compound  space group  case  method  remark  result  measured
BaMg2Sb2  I4/mmm  on the lattice of BaMg2Bi2  DFT-HSE06  -  theoretical lowest direct band-gap energy E<sub>dir</sub> 1.367 eV  -
As1 B4 N2 P1  Pmm2, no. 25  -  TM  -  volume 9.0 Å³ per atom  -
C1 Mg1 N2  R-3m, no. 166  ε_[11-20] = -1%, uniaxial  MS1  -  theoretical lowest direct band-gap energy E<sub>dir</sub> 5.146 eV  -
ordered Ge<sub>0.5</sub>Si<sub>1.5</sub>C<sub>3</sub>  Cm, no. 8  -  rMS-RPBEl  -  volume 9.9 Å³ per atom  -
Ca6SeS5  P-62m  -  DFT-r2SCAN  -  hole effective mass (harmonic mean over directions) 0.513 m_e  -
Ba1 N2 Ti1  I-42d, no. 122  under an applied pressure of 20 GPa  DFT-r2SCAN  -  ΔV/V<sub>0</sub> -14.38 %  -
V5RuGe2  P-4m2  -  DFT-PBEsol  -  bulk modulus B<sub>0</sub> 221 GPa  -
Ge1 Ni2 Sc2  Immm, no. 71  (010) plane strained biaxially by +2%  PET-OMAD-S (machine-learned potential)  -  energy difference ΔE with respect to the unstrained lattice 7.422 meV per atom; mean in-plane normal stress in the tension-positive convention 3.822 GPa  -
B3 N2 P1  I-4m2, no. 119  (110) plane strained biaxially by +1.5%  GFN1-xTB (tight binding)  -  energy difference ΔE with respect to the unstrained lattice 6.175 meV per atom; mean in-plane normal stress in the tension-positive convention 8.295 GPa  -
Au1 Cu1 Ga2 Te4  I-42m, no. 121  -  WC  -  bulk modulus B<sub>0</sub> 56 GPa  -
Ag1 Mg1 Zn4  P-6, no. 174  -  DFT-HSE06  -  bulk modulus B<sub>0</sub> 62 GPa  -
Ge2 Nb1 W1  P-6m2, no. 187  -  optB88-vdW  -  electronic density of states near the Fermi level (within about 0.2 eV) 0.611 states/eV per atom; Fermi velocity averaged over the Fermi surface 3.806 10⁵ m/s  -
Ni1 Pt3 Ta6  Amm2, no. 38  (100) plane strained biaxially by -0.75%  PET-OMat-S (machine-learned potential)  -  lowest optical phonon frequency at Γ (imaginary shown as negative) 50.00 cm^-1  -
Ca1 Lu1 Se1 Te1  R3m, no. 160  -  DFT-PBEsol  -  volume 25.5 Å³ per atom  -
Ba1 O2  C2/m, no. 12  -  DFT-PBEsol  -  volume 16.0 Å³ per atom  Ba1 O2 (I4/mmm): volume = 16.33 Å³/atom (diffraction)
ZrTe2  R-3m  -1% biaxial strain in the (0001) plane  BEEF-vdW  without LO-TO splitting  ω<sub>max</sub>(Γ) 207 cm^-1  -
Co1 Fe1 Ni2  P4/mmm, no. 123  (001) plane strained biaxially by -2%  DFT-PBEsol  -  theoretical band gap 0.00 eV  -
Cd1 Pb3 S1 Te3  R3m, no. 160  -  mTASK  doubtful  electron effective mass 0.17 m_e  -
Mo2 S3 Se2 Te3 W2  Pm, no. 6  -  optB88-vdW  -  electron effective mass 0.68 m_e  -
S2 Ti1  P6<sub>3</sub>mc, no. 186  (0001) plane strained biaxially by +2.4%  r²SCAN+D3(BJ)  -  strain perpendicular to the (0001) plane -1.171 %  -
Al2 Cu1 Ru1  Cmme, no. 67  -  PET-OMat-S (machine-learned potential)  -  ΔH<sub>f</sub> -0.50 eV/atom  -
Cl3 Cs2 F1 H2  Fmm2, no. 42  -  DFT-r2SCAN  -  lattice parameter a 8.749 Å; b-axis lattice constant 10.00 Å; lattice constant c 10.29 Å; density ρ 2.899 g/cc; avg. NN distance r<sub>NN</sub> 1.933 Å; shortest Cs–neighbor distance in the first coordination shell 3.490 Å  -
Ag2 Cu2 Se4 Ti1  I-42m, no. 121  -  WC  doubtful: it includes the strain energy of another functional's geometry  ΔH<sub>f</sub> -0.43 eV/atom  -
Co2 Ga1 Ge1  Fm-3m, no. 225  -  revTPSS  -  total magnetic moment per atom 0.32 μ_B/atom  -
In2 La1 N5 Sc2  Imm2, no. 44  in the YSc<sub>2</sub>In<sub>2</sub>N<sub>5</sub> lattice  DFT-HSE06  -  theoretical lowest direct band-gap energy E<sub>dir</sub> 1.867 eV  -
Br2 Cl1 Na3  Cmcm, no. 63  -  DFT-PBEsol  -  volume 24.8 Å³ per atom  -
ordered Cd<sub>0.25</sub>Hg<sub>0.75</sub>F<sub>2</sub>  Pm, no. 6  -  DFT-r2SCAN  -  electron effective mass 0.29 m_e  -
Mg1 Pt1  P4/mmm, no. 123  -  DFT-PBEsol  -  volume 15.3 Å³ per atom  -
Mo4 Ta1 W1  Cmmm, no. 65  (010) plane strained biaxially by -3%  DFT-PBEsol  -  volume 15.1 Å³ per atom  -
ordered Ge<sub>1.5</sub>Sn<sub>0.5</sub>O<sub>3</sub>  R-3, no. 148  -  DFT-r2SCAN  doubtful  theoretical band gap 0.90 eV  -
Pd1 Rh2 Ru1  P4/mmm, no. 123  -  MACE-MPA-0 (machine-learned potential)  -  bulk modulus B<sub>0</sub> 248 GPa  -
hcp Cd  -  ε_[11-20] = -1.5%, uniaxial  DFT-r2SCAN  doubtful: the k-mesh, or the interpolation on it, may be too coarse  distance from Cd to its farthest first-shell neighbor 3.378 Å  -